zincblende MgSe in F-43m, (1 1 0)-oriented surface, 10.5 Å film / vdW-DF / conduction band minimum below the vacuum level: 3.30 eV
NbWO4 in Cm, nanosheet, 2 layers / GGA-PBE / WF: 7.24 eV
BP in P-6m2, neutral P vacancy (site 1 of 2), 36-atom cell, P-rich / SevenNet-l3i5 (machine-learned potential) (remark: doubtful: it includes the strain energy of another functional's geometry) / formation energy: 6.15 eV
MnPt3, (111)-oriented film, about 9 Å thick / GGA-PBEsol / lattice constant a: 5.477 Å / mean distance to the closest neighbouring atom: 2.697 Å / vertical distance between the top and bottom atoms: 6.759 Å
WMoSe3Te in Pmn21, nanosheet, 1 layer / rev-vdW-DF2 (remark: doubtful: it includes the strain energy of another functional's geometry) / formation energy from the elements: -0.41 eV atom⁻¹
Zn3SeTe2 in P3m1 / Stillinger-Weber (force field) / Hill shear modulus: 28.29 GPa / aggregate Young's modulus Y (VRH): 74.73 GPa / elastic constant C11: 114.6 GPa / elastic constant C12: 54.25 GPa / elastic constant C13: 45.35 GPa / elastic constant C33: 107.5 GPa
Cd4HgS5 in I-4m2 / PET-OMAD-S (machine-learned potential) / average volume per atom: 24.8 A^3/atom
gamma-InSe, point defect S_Se (site 1 of 2), 1 in 14 / PBEsol+D3(BJ) (remark: doubtful: it includes the strain energy of another functional's geometry) / substitution energy: -0.33 eV
rutile-type WO2, (1 0 0)-oriented surface, 12.4 Å film / r2SCAN+rVV10 / density of states within about 0.2 eV of the Fermi energy: 0.320 states/eV per atom
C54 TiSi2 / GGA-PBE (remark: doubtful: it includes the strain energy of another functional's geometry) / formation energy from the elements: -0.55 eV atom⁻¹ [measured: formation enthalpy -42.9 kcal/mol (orthorhombic)]
YPtCd in I4mm, (110) surface, 7.8 Å film / GGA-PBEsol / surface energy σ: 1.01 J m-2
In in I4/mmm, (110) surface, 19.5 Å film / LDA (remark: doubtful: it includes the strain energy of another functional's geometry) / surface energy σ: 0.60 J m-2 [measured: In (I4/mmm): mean surface energy 0.63 J/m² (generally measured just below melting point)]
In3GaS4, nanosheet / GGA-PBEsol / formation energy from the elements: -0.55 eV atom⁻¹
CoCrS2Br2 in Pmm2 / LDA (remark: doubtful) / density of states within about 0.2 eV of the Fermi energy: 0.276 states/eV per atom / near-E_F spin polarization: 15.91 %
Al2PAs in R3m / SevenNet-0 (machine-learned potential) / lowest zone-centre optic mode frequency (negative when imaginary): 102.7 cm-1
PbHCl in P63/mmc, point defect F_i (q = 0), 24-atom cell, from the pure elements / GGA-PBEsol / formation energy: -2.49 eV
S phase (MgCuAl2) / GGA-PBEsol / lattice constant a: 3.984 Å / b-axis length: 9.230 Å / c: 7.048 Å / calculated density: 3.635 g/cm³ / mean distance to the closest neighbouring atom: 2.521 Å / smallest interatomic separation: 2.486 Å [measured: a = 4.012, b = 9.265, c = 7.124 Å (diffraction, on the paper's own axes)]
CoCdSb4 in P21/c / WC / density of states within about 0.4 eV of the Fermi energy: 0.624 states/eV per atom / Hill shear modulus: 27.95 GPa / aggregate Young's modulus Y (VRH): 75.13 GPa / highest phonon frequency at q = 0 for the cell used in the calculation: 262.5 cm-1
Pd5Cu2 in C2/m, (100) surface, 5.5 Å film / LDA / density of states within about 0.2 eV of the Fermi energy: 1.319 states/eV per atom
Ti in P6/mmm, (0001)-oriented surface, 13.2 Å film / MEAM (force field) / surface energy σ: 2.18 J m-2 [measured: Ti (phase not stated): mean surface energy 1.7 J/m² (high temperature, printed temperature unit doubtful)]
SnMoS4 in Pmmn / PBE+D3(BJ) / average volume per atom: 19.9 A^3/atom
CuO in P42/mmc, (1 0 1)-oriented surface, 10.1 Å film / GGA-PBEsol / WF: 5.43 eV [measured: CuO (tenorite, C2/c): work function 5.3 eV]
ZrCoH3 in Cmcm, (1 0 0)-oriented surface, 3.5 Å film / GGA-PBE / calculated bandgap: 0.00 eV
Hf3CN2 in P-3m1, (10-10)-oriented surface, 8.4 Å film / GGA-PBE / density of states within about 0.2 eV of the Fermi energy: 0.354 states/eV per atom
Ga2AlAs3 in Cm, point defect As_Al (q = 0), 30-atom cell / GGA-PBEsol / calculated maximum gap around the Fermi energy: 0.426 eV / calculated energy separation between the highest filled and lowest empty states: 0.426 eV
α-Ga2O3 in R-3c, point defect As_O, 8.33% As / HSE06@PBE (remark: doubtful) / calculated maximum gap around the Fermi energy: 0.934 eV [measured: undoped Ga2O3 (α, corundum, R-3c): band gap 5.1 eV]
KCl, (110)-oriented film, about 8 Å thick / GGA-PBEsol / conduction band minimum below the vacuum level: 1.41 eV
CuAlSn2O6 in R3, point defect Zn_Al, 1 in 4 / GGA-PBE / density of states within about 0.4 eV of the Fermi energy: 0.210 states/eV per atom
ZrTaAlC in P-3m1 / GGA-PBEsol / density of states within about 0.4 eV of the Fermi energy: 0.359 states/eV per atom
HfZr3Nb2N6 in P-6m2, Sn substituting for Zr (site 1 of 2), 8.33% Sn / r2SCAN+D3(BJ)-ATM / density of states within about 0.4 eV of the Fermi energy: 0.320 states/eV per atom
Ge2CrMoTe6, nanosheet / SevenNet-0 (machine-learned potential) (remark: doubtful: the cell and its end members may not have kept one structure) / E_mix (reference: GeCrTe3 and GeMoTe3 sheets of the same type): 6.507 meV per atom
CuPt-ordered InAlP2 / PET-OMAD-S (machine-learned potential) / formation energy from the elements: -0.36 eV atom⁻¹